First-principles data

| Formula | Space group | Method | Remark | Enthalpy of formation [eV/atom] | lab value |
|---|---|---|---|---|---|
| ZrTiAg | P4/nmm | DFT-HSE06 | - | -0.06 | - |
| orthorhombic Ge₃N₂O₃ | Cmcm | DFT-r2SCAN | - | -0.89 | - |
| CaTiO3 | R-3 | MACE-MPA-0 (machine-learned potential) | - | -3.28 | CaTiO3 (Pnma): formation enthalpy = -1661 kJ/mol (298 K, Kubaschewski's thermochemical tables) |
| tetragonal As₃Ca₄Cu₄Sb | I4mm | DFT-PBEsol | - | -0.72 | - |
| Hf2SnSSe5 | P3m1 | DFT-r2SCAN | doubtful: it includes the strain energy of another functional's geometry | -1.22 | - |
| tetragonal AgHfPd₂ | I4/mmm | PET-OMat-S (machine-learned potential) | - | -0.60 | - |
| LiAgTe | Cmme | r2SCAN-L | - | -0.56 | - |
| orthorhombic Mn₃Sn₂Ti₆Tl | Cmmm | DFT (LDA) | - | -0.26 | - |
| rhombohedral AlBHfPbSe₆ | R3 | DFT-PBEsol | - | -0.58 | - |
| tetragonal AsBaMn | P4/nmm | rVV10 | - | -0.49 | - |
| Cu2Si | P-62m | DFT-r2SCAN | - | 0.03 | - |
| Sr4Au4Bi3Sb | P-43m | DFT-HSE06 | - | -0.78 | - |